AlGeAsO6 (space group Pc) was studied in r2SCAN+rVV10, where its calculated Eg^dir equals 2.20 eV.
Within RPBE, an Y2NF(0001) slab (space group R-3m) is found to have a N adsorption energy (RPBE) of -2.06 eV.
Nb2S5 (space group P321) was studied in r2SCAN+D4, where its total magnetic moment per atom equals 0.00 μB/atom.
Within DFT (r2SCAN), MgCuAs (space group P4/nmm) is found to have a calculated Eg^dir of 0.12 eV.
As measured, HfMn6Sn6 (P6/mmm) has an ordered moment of 2.18 μB (powder, for Mn, 2 K, neutron diffraction). HfMn6Sn6 (space group P6/mmm) was studied in DFT (r2SCAN), where its largest atomic magnetic moment equals 3.59 μ_B, its magnetisation μ0M equals 0.00 T, its abs((N_↑ − N_↓)/(N_↑ + N_↓)) at EF equals 0.00 % and its energy of the lowest non-ferromagnetic order relative to the ferromagnetic state equals -29.7 meV per magnetic atom.
The (0001) surface of HgMnTeO6 (space group P-31c) was studied in DFT (r2SCAN), where its adsorption energy for H2O bound to a cationic metal or metalloid centre equals -1.11 eV, its adsorption energy for NH3 bound to a cationic metal or metalloid centre equals -1.62 eV and its H2O adsorption energy minus NH3 adsorption energy on a metal/metalloid cation equals 0.51 eV.
Bi3SnTa3WO16 (space group P-1) was studied in DFT (r2SCAN), where its formation enthalpy equals -2.32 eV atom⁻¹.
a Ti4SiN2(130) slab (space group Cmcm) was studied in DFT (r2SCAN), where its hydrogen adsorption energy calculated with the r²SCAN functional equals -1.35 eV.
Os5Si4 (space group R-3m) was studied in DFT (r2SCAN), where its mass density equals 14.48 g/cm³, its E_compound − E_competing phases equals 150 meV per atom, its energy of cohesion equals 6.77 eV atom⁻¹ and its DOS at the Fermi level equals 0.62 per eV per atom.
Within DFT (r2SCAN), LiMg2BeGa3Te8 (space group P-4) is found to have a total magnetic moment per atom of 0.00 μB/atom.
Within DFT (r2SCAN), the (01-11) surface of SrMg2N2 (space group P-3m1) is found to have a non-dissociative H2 adsorption energy with the r2SCAN functional of -0.06 eV.
Rb4Hf4SnO12 (space group P-3m1) was studied in DFT (r2SCAN), where its hydrogenic donor binding energy equals 117.5 meV, its effective Bohr radius of a hydrogenic donor equals 5.3 Å and its static permittivity εs in the screened Coulomb potential of a point charge equals 12.0.
Within DFT (r2SCAN), a Rb2HfO3(110) slab (space group Cmcm) is found to have a surface energy of 0.39 J/m2.
Within DFT (r2SCAN), TlNi2S2 (space group I4/mmm) is found to have a formation enthalpy of -0.39 eV atom⁻¹.
KLaCo3Ge3 (space group P4/nmm) (spin-paired calculation) was studied in r2SCAN+rVV10, where its calculated energy gap equals 0.00 eV.
PtGe3O8 (space group C2/m) was studied in DFT-PBEsol, where its volume per atom equals 9.8 Å3/atom.
Ta2VB4 (space group Immm) was studied in DFT (r2SCAN), where its mass density equals 11.03 g/cm³, its E_compound − E_competing phases equals 47 meV per atom, its energy of cohesion equals 7.24 eV atom⁻¹ and its DOS at the Fermi level equals 0.36 per eV per atom.
Within G0W0 from HSE06 with spin-orbit coupling, CdSiN2 (space group Pna21) (start: HSE06) is found to have a calculated energy gap of 3.41 eV.
Within hybrid DFT (HSE06), NaNpO4 (space group Cmmm) is found to have a calculated energy gap of 2.79 eV.
Ni2SiO4 (space group Fd-3m) was studied in r2SCAN+U+rVV10, where its total magnetic moment per atom equals 0.00 μB/atom.
Within band alignment in G0W0 (on r2SCAN's bands), the (100) surface of InO(NO3) (space group Aem2) is found to have an ionization energy (G0W0) of 10.71 eV and an EA (G0W0, most stable surface) of 6.25 eV.
The (100) surface of Cd2GeTe4 (space group I-4) was studied in DFT (r2SCAN), where its ionisation energy equals 5.01 eV.
Ba32Ga12O (space group P-1) was studied in r2SCAN+rVV10, where its largest atomic magnetic moment equals 0.33 μ_B, its magnetisation μ0M equals 0.01 T, its abs((N_↑ − N_↓)/(N_↑ + N_↓)) at EF equals 70 % and its energy of the lowest non-ferromagnetic order relative to the ferromagnetic state equals 29 meV per magnetic atom.
Within r2SCAN+rVV10, TlAs (space group P-3m1) is found to have a formation enthalpy of 0.03 eV atom⁻¹.
Within DFT (r2SCAN), La2Hf3 (space group Cmcm) is found to have a mass density of 9.36 g/cm³, an E_compound − E_competing phases of 95 meV per atom, an energy of cohesion of 5.29 eV atom⁻¹ and a DOS at the Fermi level of 0.67 per eV per atom.
Within DFT (r2SCAN), the (311) surface of VFeSn (space group F-43m) is found to have a surface energy of 1.47 J/m2.
Within DFT (r2SCAN), MgBeSi2C3 (space group P63/mmc) is found to have a mass density of 3.09 g/cm³, an E_compound − E_competing phases of 93 meV per atom and an energy of cohesion of 5.52 eV atom⁻¹.
Within HSEsol, Na2GaIO6 (space group P21/c) is found to have a calculated Eg^dir of 3.02 eV, a mass density of 5.42 g/cm³ and an E_compound − E_competing phases of 27 meV per atom.
KGdZn6Ni12O32 (space group Cm) was studied in r2SCAN+U (remark: the magnetic order is undecided), where its total magnetic moment per atom equals 0.13 μB/atom.
a CuAu2NbSe4(100) slab (space group P-42m) was studied in r2SCAN+rVV10 (remark: may be polar), where its surface energy equals 0.61 J/m2.
Nb2CrB2 (space group P4/mbm) was studied in DFT (r2SCAN), where its bulk elastic modulus equals 268 GPa.
K2SbOF5 (space group Cm) was studied in hybrid DFT (HSE06), where its calculated Eg^dir equals 5.07 eV and its calculated E_gap with SO coupling equals 5.03 eV.